Calculated properties

Task: estimate the HSE result for hexagonal WSi2P2 (space group P63/mmc).
Answer: calculated least direct gap 0.68 eV and calculated band gap with spin-orbit coupling 0.38 eV

Q: What does HSE give for alpha-SrMnO3 (space group P63/mmc)?
A: The calculated least direct gap is 3.53 eV.
In the lab, SrMnO3 (4H hexagonal perovskite, P63/mmc) shows a band gap of 2.5 eV (film, UV-Vis transmission).

Q: What does HSE06+D3 give for monoclinic Mg5TeSe3S (space group Cm)?
A: The calculated least direct gap is 1.94 eV, the calculated band gap with spin-orbit coupling is 1.76 eV, the density is 4.33 g/cm³ and the energy above competing phases is 36 meV/atom.

Task: estimate the r²SCAN+rVV10 result for tetragonal CdAl4As4Te (space group I-4).
Answer: calculated least direct gap 2.12 eV